First-principles data

ordered Ta0.4Nb0.6C (R-3m) / DFT (PBE) / density ρ: 10.35 g cm⁻³ / mean NN distance: 2.233 Å / cell parameter a: 3.167 Å / c-axis length: 38.81 Å / average C-site bond length (6 nearest neighbors): 2.240 Å
PbSe2Te2Zn3 (Cm), +2.4% biaxial strain in the (010) plane / SevenNet-l3i5+D3(BJ) (machine-learned potential) / atomic volume: 28.7 Å³ per atom
ordered Zr0.6Ti0.4N (C2/m), +6.75% shear strain between [001] and [010] / revPBE / density of states within about 0.2 eV of the Fermi energy: 0.393 states/eV per atom
N3P2Y5 (R-3m) / PET-OMat-S (machine-learned potential) / lowest zone-center optical phonon frequency (negative if imaginary): 77.16 1/cm
Al2Ga2InSb5 (Cm) / PET-OMAD-S (machine-learned potential) (remark: without LO-TO splitting) / highest Γ-point phonon frequency: 310 1/cm
MoReS4 (Pm), -0.5% uniaxial strain along [100] / r2SCAN+D3(BJ) / atomic volume: 17.7 Å³ per atom
Ca7La (P-6m2), -3% biaxial strain in the (0001) plane / DFT (PBEsol) / atomic volume: 37.7 Å³ per atom
chalcopyrite zinc silicon diarsenide, -3% biaxial strain in the (001) plane / DFT (PBEsol) (remark: doubtful) / mean clamped-ion dielectric constant: 13.01 / directionally averaged long-wavelength refractive index: 3.607 [experimental value: unstrained ZnSiAs2 (I-42d): electronic permittivity = 10.308 (in the basal plane), refractive index = 3.1 (experimental value quoted from a compilation)]
cubic perovskite cesium lead tribromide / DFT (PBEsol) / calculated minimum direct energy gap: 1.693 eV
B2CoPt (Pmn2_1), on the lattice of FeCoB2 / DFT (PBEsol) / density of states within about 0.2 eV of the Fermi energy: 0.530 states/eV per atom
Ba2O6PbSn (C2/m) / MACE-MPA-0 (machine-learned potential) / bulk modulus: 117 GPa
InMo3Te3 (P6_3/m), +2% uniaxial strain along [11-20] / PET-OMAD-S (machine-learned potential) / ΔE vs. the undeformed cell: 1.009 meV/atom / uniaxial stress (+ tensile, − compressive): 0.614 GPa
AlCu2InO4 (P-3m1), -1.6% biaxial strain in the (0001) plane / DFT (PBEsol) / calculated minimum direct energy gap: 1.307 eV
N2NbV (P3m1) / MACE-MPA-0 (machine-learned potential) (remark: doubtful: it relaxed to a cell whose proportions differ from the given one's by over 8%; without LO-TO splitting) / highest Γ-point phonon frequency: 489 1/cm
ordered AlAs0.5Sb0.5 (R3m), +2% biaxial strain in the (11-20) plane / rVV10 (remark: without LO-TO splitting) / highest Γ-point phonon frequency: 323 1/cm
TaNbCN (Cm) / DFT-LDA (remark: doubtful: it includes the strain energy of another functional's geometry) / formation enthalpy: -1.19 eV atom⁻¹
K2NbO6Ta (Pm) / rVV10 / calculated band gap: 2.01 eV [experimental value: KTa0.5Nb0.5O3 (alloy): band gap = 3.6 eV]
SrPbRu2O6 (I-42m) / MACE-MPA-0 (machine-learned potential) / lowest zone-center optical phonon frequency (negative if imaginary): -86.53 1/cm
Ce2TiO6 (P-3m1) / optB88-vdW (remark: doubtful) / harmonic mean of the directional hole effective masses: 1.011 m0
ClH2Na2Sb (Pm), at 1 GPa / PET-MAD-S 1.6 (machine-learned potential) / atomic volume: 19.8 Å³ per atom
ordered Na0.5Li0.5C (Imm2) / DFT (PBE) / lowest zone-center optical phonon frequency (negative if imaginary): 169.6 1/cm
fluorite-type cobalt disilicide (Fm-3m), -1% biaxial strain in the (001) plane / vdW-DF / lowest zone-center optical phonon frequency (negative if imaginary): 292.8 1/cm
AlGaN3Sc (I4mm), -3% biaxial strain in the (001) plane, other dimensions held / DFT (PBE) / calculated band gap: 0.68 eV
Cd5S2Se3 (C2/m) / DFT (PBEsol) / atomic volume: 21.3 Å³ per atom
Mo3N7W4 (P-6m2), P-6m2 order with 14% unlike pairs / PET-OMat-S (machine-learned potential) / atomic volume: 10.3 Å³ per atom
Ca2HSb (P-6m2), at 6 GPa / DFT (r2SCAN) / cell parameter a: 4.882 Å / c-axis length: 5.698 Å / density ρ: 2.865 g cm⁻³ / mean NN distance: 2.819 Å / average Sb-site bond length (5 nearest neighbors): 2.831 Å
NbC (niobium(IV) carbide) (P6_3/mmc) / SCAN / density of states within about 0.2 eV of the Fermi energy: 0.426 states/eV per atom
Gd2O2Se (gadolinium oxyselenide) (I4/mmm), on the lattice of Gd2O2Te / WC / magnetization M: 2.80 Bohr magnetons per atom
O8PVY2 (I-4m2) / DFT-LDA / calculated band gap: 3.20 eV
Br3CsCu2 (Cmcm) / PBE+D3 / harmonic mean of the directional hole effective masses: 1.827 m0
MoN6Ti3V2 (Pmm2), on the lattice of ZrTi3V2N6 / DFT (PBEsol) / mean NN distance: 2.089 Å / average Mo-site bond length (6 nearest neighbors): 2.149 Å
NiSi (nickel monosilicide) (Pmmn), -0.75% uniaxial strain along [100] / DFT (PBEsol) / density of states within about 0.2 eV of the Fermi energy: 0.272 states/eV per atom / average band velocity magnitude at E_F: 5.900 10⁵ m/s / ΔE vs. the undeformed cell: 0.180 meV/atom / uniaxial stress (+ tensile, − compressive): -0.667 GPa